DFT results

CaAlBS4 (space group I-4) was studied in r²SCAN, where its ΔHf equals -1.30 eV per atom. Cs3RhClF5 (space group P21/m) was studied in r2SCAN+rVV10, where its net magnetization equals 0.00 μ_B/atom. rhombohedral lithium silver yttrium sulfide (LiAgY₂S₄) (space group #166) was studied in r²SCAN, where its electron band mass equals 0.83 m_0. Within r²SCAN, BaNdO(BO3) (space group P-62m) is found to have an ε∞ of 3.50, a lowest optical phonon frequency at Γ of 54 cm-1, a maximum zone-center phonon frequency with LO-TO splitting of 1363 cm-1 and an average frequency of the IR-active modes of 151 cm-1. Within r2SCAN, of the electrons alone, at long wavelengths, double perovskite Cs2AgInF6 (space group Fm-3m) is found to have an index of refraction of 1.580 and a n_max − n_min of 0.000. Within HSE, cotunnite-type ThS₂ is found to have a volume of 22.3 Å³ per atom. In the lab, it shows a volume of 22.29 Å³/atom (diffraction). tetragonal Ra₂BaI₃F₃ (space group #129) was studied in r²SCAN, where its net magnetization equals 0.00 μ_B/atom. Within r2SCAN+rVV10, MnCd2P2 (space group C2/m) is found to have a volume of 19.8 Å³ per atom. Within r2SCAN+rVV10, YOS (space group I4/mmm) is found to have a volume of 17.6 Å³ per atom. trigonal V-Cu-Be compound VCuBe₄ (space group #164) was studied in LDA, where its net magnetization equals 0.00 μ_B/atom. Within r²SCAN, LiTlPb2 (space group P4/mmm) is found to have a volume of 27.2 Å³ per atom. Within HSE, rhombohedral SnGeO₃ (space group #148) is found to have a computed lowest direct bandgap of 3.90 eV. orthorhombic lithium zirconium platinum arsenide (LiZr₂Pt₃As₃) (space group #44) was studied in r2SCAN+rVV10, where its volume equals 18.9 Å³ per atom. CsZnScSe3 (space group Cmcm) was studied in r²SCAN (remark: or more), where its largest principal value of the conduction-band effective mass tensor equals 50 m_0. Within HSE, orthorhombic thallium tin oxide (Tl₂SnO₃) (space group #62) is found to have a computed VBM–CBM gap of 1.77 eV. Within PBE0, trigonal magnesium tantalum oxide (MgTa₂O₆) (space group #162) is found to have a net magnetization of 0.00 μ_B/atom.